| crystal | space group | system | experimental value | method | remark | ΔE<sub>f</sub> [eV per atom] |
|---|---|---|---|---|---|---|
| orthorhombic TaWMo | Cmmm | - | - | PET-MAD-S 1.6 (machine-learned potential) | - | -0.06 |
| antifluorite Li<sub>2</sub>S | Fm-3m | - | formation enthalpy = -441.4 kJ/mol (298 K) | DFT-PBEsol | doubtful: it includes the strain energy of another functional's geometry | -1.36 |
| cubic Fe<sub>3</sub>Ag | Pm-3m | - | - | DFT (r2SCAN) | doubtful: it includes the strain energy of another functional's geometry | 0.35 |
| SrMg3 | P63/mmc | - | - | DFT (r2SCAN) | - | 0.00 |
| quartz (SiO<sub>2</sub>) | P3<sub>1</sub>21 | - | formation enthalpy = -910.7 kJ/mol (alpha quartz, single crystal, 298.15 K) | PBE+D3 | doubtful: it includes the strain energy of another functional's geometry | -2.75 |
| Mg2InGa3O8 | R-3m | - | - | SevenNet-l3i5 (machine-learned potential) | - | -2.04 |
| cubic Ag<sub>3</sub>NO<sub>4</sub> | P-43n | - | - | SevenNet-0 (machine-learned potential) | - | 0.00 |
| monoclinic MoSeTe | P2<sub>1</sub>/m | - | - | PET-MAD-S 1.6 (machine-learned potential) | doubtful: it includes the strain energy of another functional's geometry | -0.50 |
| rhombohedral V<sub>2</sub>Te<sub>3</sub> | R-3 | - | - | LAK | doubtful: it includes the strain energy of another functional's geometry | -0.45 |
| cubic Sc<sub>8</sub>CuAg<sub>3</sub>Al<sub>4</sub> | Pm-3m | - | - | SevenNet-l3i5 (machine-learned potential) | - | -0.37 |
| β-MgCl<sub>2</sub> | P-3m1 | 2D form, 1 monolayer | - | MACE-MPA-0 (machine-learned potential) | doubtful: it includes the strain energy of another functional's geometry | -1.98 |
| Co2TiSnO6 | R3 | - | - | DFT-PBE | - | -1.59 |
| orthorhombic BaZnOS | Cmcm | - | - | optB88-vdW | - | -2.13 |
| monoclinic In<sub>3</sub>Al<sub>3</sub>AsPSb<sub>4</sub> | Cm | - | - | DFT-PBE | - | -0.15 |
| monoclinic NaLiAg<sub>2</sub>In<sub>4</sub>S<sub>8</sub> | C2 | - | - | DFT-PBE | doubtful: it includes the strain energy of another functional's geometry | -0.65 |
| MgZn3Sn2Si2N8 | C2 | - | - | PET-MAD-S 1.6 (machine-learned potential) | - | -0.63 |
| cubic Li<sub>2</sub>AgSn | Fm-3m | - | - | DFT-PBE | - | -0.31 |
| tetragonal MnSnGe | P4/nmm | - | - | SevenNet-0 (machine-learned potential) | not the ground state | 0.02 |
| monoclinic NbWGe<sub>2</sub>Si<sub>2</sub> | Cm | - | - | rev-vdW-DF2 | doubtful: it includes the strain energy of another functional's geometry | -0.17 |
| NiAgIn | P3m1 | - | - | MACE-MPA-0 (machine-learned potential) | - | 0.01 |
| rhombohedral Li<sub>4</sub>NCl | R-3m | - | - | DFT (LDA) | doubtful: it includes the strain energy of another functional's geometry | -1.08 |
| cubic Cd<sub>4</sub>TeS<sub>3</sub> | Pm-3m | - | - | PET-OMat-S (machine-learned potential) | - | -0.38 |
| monoclinic BaSrHfTiO<sub>6</sub> | Cm | - | - | DFT-PBE | - | -3.19 |
| tetragonal FeSe | P4/nmm | - | formation enthalpy = -75.3 kJ/mol (298 K) | revPBE | doubtful: it includes the strain energy of another functional's geometry | -0.03 |